DFT results

BiGeBO5 (P31, No. 144), (10-11) surface / DFT-r2SCAN / E_surf 0.65 J/m2
BePdI4 (Ibam), (100) surface / DFT-r2SCAN / E_surf 0.03 J/m2
SrZr4SbN2 (Cmcm, No. 63), He interstitial (He_i) / DFT-r2SCAN / E_bind (single He interstitial) -0.63 eV / volume occupied by a single inserted He atom 4.3 Å³ / change in total cell magnetisation on addition of one helium atom 0.00 μ_B
Ni2CuGa (I4/mmm, No. 139), (112) surface, slab: large / DFT-r2SCAN / ΔE_C* (r2SCAN) 2.48 eV / CH3 adsorption energy using the regularized-restored SCAN (r²SCAN) functional 0.34 eV / r2SCAN adsorption energy of C relative to that of CH3 2.14 eV
ThGe (P63/mmc, No. 194) / DFT-r2SCAN / V/N 28.4 Å^3/atom [measured: ThGe (Fm-3m): volume 27.45 Å³/atom (diffraction)]
AlSb (F-43m) / HSEsol / net magnetic moment μ 0.00 μB/atom
RhBi2 (P21/c, No. 14) / DFT-r2SCAN / V/N 24.8 Å^3/atom [measured: volume 24.14 Å³/atom (diffraction)]
YAu3 (Pmmn, No. 59) / DFT-r2SCAN / V/N 19.8 Å^3/atom
pyrochlore lutetium pyrogermanate (Fd-3m, No. 227) / DD-r2SCANH with spin-orbit coupling / excess of the smallest direct bandgap over the fundamental bandgap at the DD-r2SCANH level 0.19 eV
SbTe2 (C2/m, No. 12) / DFT-HSE06 / calculated E_g 0.55 eV
FeRuIrGe (P4/nmm, No. 129) / DFT-r2SCAN / V/N 13.5 Å^3/atom
Ruddlesden-Popper Ba2ZrS4, (001) surface, against: TiO2 / r2SCAN+rVV10 / semilocal IP 4.69 eV / CBM depth below vacuum (semi-local functional) 3.83 eV
Cu2HfI6 (P21/c, No. 14) / r2SCAN+rVV10 / E_form -0.61 eV atom⁻¹
Li2MgGeSe4 (I-42m) / derived from HSE06, and from the study of doping limits (r2SCAN+rVV10, against HSE06's band edges) / width of the Fermi-level window between the doping limits 0.83 eV
K2CN2 (C2/m) / derived from HSE06, and from the study of self-trapping (r2SCAN+rVV10, with the carrier's self-interaction removed), with any spin-orbit correction / calculated separation of the self-trapped hole level from the CBM (any SOC correction included in the gap) 3.53 eV
Ti5NbN4 (Pmmm, No. 47) / DFT-r2SCAN / V/N 11.5 Å^3/atom
BaCd18Zn17Se36 (Fmm2) / HSEsol / calculated E_g 1.78 eV
RbY2Ti2TaO10 (P21/c, No. 14) / DFT-r2SCAN / V/N 13.9 Å^3/atom
TlGaSe2 (thallium gallium diselenide) (P-4m2, No. 115) / r2SCAN+rVV10 / net magnetic moment μ 0.00 μB/atom
Cd3GeAs2S2 (P-4m2, No. 115) / DFT-r2SCAN / V/N 25.4 Å^3/atom
Sr3Zr2O7 (I4/mmm, No. 139) / DFT-r2SCAN / E_form -3.45 eV atom⁻¹
CaPb2Sb2 (R-3m, No. 166), H interstitial (H_i) / DFT-r2SCAN (remark: in a cell of 15 atoms) / E_bind (single H interstitial) -1.31 eV / volume occupied by a single inserted H atom 11.3 Å³
Ba2ZnO2F2 (Cmce, No. 64) / DFT-r2SCAN / V/N 16.4 Å^3/atom
Y2RuIr (P4/mmm, No. 123) / DFT-r2SCAN / net magnetic moment μ 0.00 μB/atom